Computed values

With PET-MAD-S 1.6+D3(BJ) (machine-learned potential), we obtain for trigonal WSSe (space group P-3m1) a V/N of 19.3 Å^3/atom.

Calculations on rhombohedral GePb4C5 (space group R3m) with rev-vdW-DF2 yield a formation enthalpy of 1.26 eV/atom.

Calculations on monoclinic Mo3W5N8 (space group C2/m) (under uniaxial strain of -2.4% in the [001] direction) with DFT-PBE yield a V/N of 10.1 Å^3/atom.

With DFT-r2SCAN, we obtain for monoclinic Mg2Zn3O5 (space group Cm) ((001) biaxial strain, ε = +1.2%) a CBM effective mass of 0.27 mₑ.

With DFT-PBEsol, we obtain for trigonal Ge5Si (space group P3m1) ((0001) biaxial strain, ε = +1%) an E_strained − E_unstrained of 2.330 meV/atom and an average of the two in-plane principal stresses (tension taken as positive) of 1.671 GPa.

Calculations on HfZrO4 (space group P21/c) (+2.25% shear strain between [001] and [010]) with DFT-PBE yield an orientationally averaged effective hole mass (harmonic average) of 1.888 mₑ.

Calculations on Fe3Ni6GeSi2 (space group P-3m1) with MACE-MPA-0 (machine-learned potential) (remark: without LO-TO splitting) yield a highest phonon wavenumber at q = 0 (without LO–TO splitting) of 277 1/cm.

With DFT-PBEsol, we obtain for monoclinic W3MoSi8 (space group C2/m) ((010) biaxial strain, ε = -1.5%) a V/N of 13.0 Å^3/atom.

With DFT-PBEsol, we obtain for orthorhombic MnFe2Pd4Ni5 (space group Pmm2) (+2% (001) biaxial strain, out-of-plane dimension fixed) a calculated electronic band gap of 0.00 eV.

With PET-MAD-S 1.6+D3(BJ) (machine-learned potential), we obtain for orthorhombic Sc3InN4 (space group Cmmm) a V/N of 11.5 Å^3/atom.

With DFT-r2SCAN, we obtain for hexagonal WTi2ReS8 (space group P-6m2) (remark: doubtful: the average over energy may be far from the value at the Fermi level itself, and can even change the other way) an electronic DOS in a window of about ±0.4 eV centered on the Fermi energy of 0.322 states/eV per atom.

With DFT-PBE, we obtain for CuAl (space group Pm-3m) an electronic DOS in a window of about ±0.2 eV centered on the Fermi energy of 0.349 states/eV per atom, a C11 of 103.8 GPa, a C12 of 120.6 GPa and a C44 of 42.79 GPa.

Calculations on NiAl2In (space group P2/m) (-2.4% biaxial strain in the (001) plane) with DFT-PBE yield a V/N of 16.5 Å^3/atom.

With DFT-PBEsol, we obtain for TaWMo4P6 (space group Pmm2) (+1.6% biaxial strain in the (010) plane) a first-shell P bond distance (max.) of 2.502 angstrom and an εzz (z normal to the (010) plane) of -1.038 %.

Calculations on a sheet of PtTe2 with DFT-PBE yield a mean nearest-neighbor separation of 2.701 angstrom, a z_max − z_min of the atomic positions of 2.777 angstrom, a unit-cell parameter a of 4.013 angstrom and a Te-site bond length averaged over the 3 nearest neighbours of 2.701 angstrom.

Experiment gives unstrained Se (P3121) a volume of 26.10 Å³/atom (diffraction). Calculations on trigonal Se (space group P3221) (-0.75% uniaxial strain along [11-20]) with PBEsol+D3(BJ) (remark: doubtful: it relaxed to a cell whose proportions differ from the given one's by over 8%) yield a V/N of 22.1 Å^3/atom.